| Formula | Space group | Case | Theory | Remark | Result | measured |
|---|---|---|---|---|---|---|
| tetragonal Si<sub>2</sub>Ti<sub>3</sub> | P4/mbm | - | r2SCAN | - | average volume per atom 15.1 A^3/atom | - |
| tetragonal Ca<sub>2</sub>LaNi(110) surface | P4mm | film 7.5 angstroms in thickness | PBEsol | - | surface formation energy 0.67 J m-2 | - |
| hexagonal Co<sub>3</sub>SiTi<sub>2</sub>(10-10) surface | P6<sub>3</sub>/mmc | film 12.4 angstroms in thickness | HSE06 | - | calculated bandgap energy 0.00 eV | - |
| cubic F<sub>6</sub>K<sub>2</sub>NaZn | Fm-3m | - | PBEsol | - | D(E) averaged from about 0.2 eV below to about 0.2 eV above E<sub>F</sub> 0.839 states/eV per atom; polycrystalline shear modulus in the Voigt-Reuss-Hill approximation 19.62 GPa; modulus of elasticity (Hill average) 51.36 GPa; elastic modulus C<sub>11</sub> 82.50 GPa; elastic modulus C<sub>12</sub> 25.91 GPa; elastic modulus C<sub>44</sub> 15.30 GPa | - |
| PdSnSe2 | R-3m | (11-20) surface, 3.9 Å film | r2SCAN | - | surface formation energy 0.29 J m-2 | - |
| Ta2Pt2AlIn | P-4m2 | - | LDA | doubtful: it includes the strain energy of another functional's geometry | mixing energy relative to TaPtAl and TaPtIn in the F-43m structure 1.839 meV/atom | - |
| orthorhombic Al<sub>6</sub>Ni<sub>5</sub>Ru(010) surface | Cmmm | film 18.4 angstroms in thickness | OFR2 | doubtful: it includes the strain energy of another functional's geometry | surface formation energy 1.79 J m-2 | - |
| Ti3AuH3 | Pm-3n | neutral C interstitial, 28-atom cell, from the pure elements | r2SCAN+SOC | doubtful: it includes the strain energy of another functional's geometry | formation energy E<sub>f</sub> 1.96 eV | - |
| cubic CdO<sub>2</sub> | Pa-3 | N substituting for O, 1 of 16 replaced | PBEsol | - | energy of substitution 2.39 eV | - |
| monoclinic Ag<sub>2</sub>F<sub>5</sub>Zn | Cc | Cd substituting for Zn, 1 of 4 replaced | PBEsol | doubtful: the average over energy may be far from the value at the Fermi level itself, and can even change the other way | D(E) averaged from about 0.4 eV below to about 0.4 eV above E<sub>F</sub> 0.444 states/eV per atom | - |
| rhombohedral PdPt<sub>2</sub>Sb<sub>2</sub>(10-11) surface | R-3m | film 10.3 angstroms in thickness | HSE06 | - | work function φ 4.85 eV | - |
| cubic AsIrTe | P2<sub>1</sub>3 | neutral Ir on the Te site, relative to the pure elements, supercell of 48 atoms | HSE06 | doubtful: it includes the strain energy of another functional's geometry | formation energy E<sub>f</sub> 3.73 eV | - |
| orthorhombic SnTa<sub>5</sub> | Cmmm | - | PET-OMat-S (machine-learned potential) | without LO-TO splitting | highest phonon wavenumber at q = 0 (without LO–TO splitting) 201 cm^-1 | - |
| monoclinic Br<sub>6</sub>IrK<sub>2</sub>(001) surface | C2/m | film 17.8 angstroms in thickness | LDA | - | D(E) averaged from about 0.2 eV below to about 0.2 eV above E<sub>F</sub> 0.926 states/eV per atom; spin polarisation near the Fermi level -16.54 %; maximum spin magnetic moment on a single atom 0.337 μB | - |
| rhombohedral Pd<sub>3</sub>Te<sub>2</sub>(0001) surface | R32 | film 7.9 angstroms in thickness | HSE06 | doubtful: it includes the strain energy of another functional's geometry | surface formation energy 1.09 J m-2 | - |
| tetragonal Au<sub>2</sub>Ba(110) surface | I4<sub>1</sub>/amd | film 9.4 angstroms in thickness | HSE12 | - | calculated bandgap energy 0.00 eV | - |
| Hf5S8Se2 | P3m1 | - | M08-HX | - | calculated max. energy gap near E<sub>F</sub> 3.802 eV; calculated energy gap between occupied and unoccupied states 3.802 eV | HfS1.6Se0.4 (alloy, P-3m1): band gap = 1.73 eV (300 K, optical absorption edge) |
| orthorhombic AuLa<sub>5</sub>Sn<sub>2</sub> | Pbam | Sb substituting for Sn, 1 of 8 replaced | r2SCAN+SOC | doubtful: it includes the strain energy of another functional's geometry | energy of substitution -0.89 eV | - |
| SrCaGeS4 | Fdd2 | - | HSE06 | - | formation energy -1.49 eV atom⁻¹ | - |
| Cd4Al6O12Te | I-43m | Si substituting for Al, 1 in 12 | r2SCAN | doubtful: the moment doesn't fit the electron count, so bands are partly filled on this k-mesh | total spin magnetic moment of the cell 0.723 μB; maximum spin magnetic moment on a single atom 0.028 μB | - |
| PdN2O6 | P21/c | sheet, 2 layers | HISS | - | CBM depth below vacuum 4.39 eV | - |
| hexagonal AgAu<sub>6</sub>Sn | P-6m2 | neutral Ag on the Au site (site 2 of 2), relative to the pure elements, supercell of 24 atoms | PBEsol | - | formation energy E<sub>f</sub> -0.09 eV | - |
| trigonal HfS<sub>2</sub>SnTe<sub>2</sub> | P3m1 | Cl substituting for Te (site 4 of 4), 1 of 12 replaced | LDA | - | D(E) averaged from about 0.4 eV below to about 0.4 eV above E<sub>F</sub> 0.316 states/eV per atom | - |
| rhombohedral Hf<sub>3</sub>N<sub>3</sub>Zr | R3m | B substituting for N (site 3 of 3), 1 of 12 replaced | r2SCAN+rVV10 | - | D(E) averaged from about 0.4 eV below to about 0.4 eV above E<sub>F</sub> 0.425 states/eV per atom | - |